[rev-vdW-DF2] GeF2 (germanium difluoride) (P212121), +4.5% uniaxial strain along [001]: longest distance from F to its first shell of neighbours = 1.920 Å, mean transverse strain = -0.851 %
[DFT-LDA] Fe2Co3Ag3 (P4mm), -0.75% uniaxial strain along [001]: magnetic moment = 1.23 μB per atom
[DFT (PBE)] Co3VZr2Si3 (Amm2), on the lattice of Zr2VRu3Si3: magnetic moment = 0.16 μB per atom
[HSE06@PBE] MgZnO2 (P3m1), +1.2% uniaxial strain along [0001]: calculated band gap = 3.43 eV; vs experiment: MgZnO2 (alloy, P63mc): band gap = 4.5 eV (film)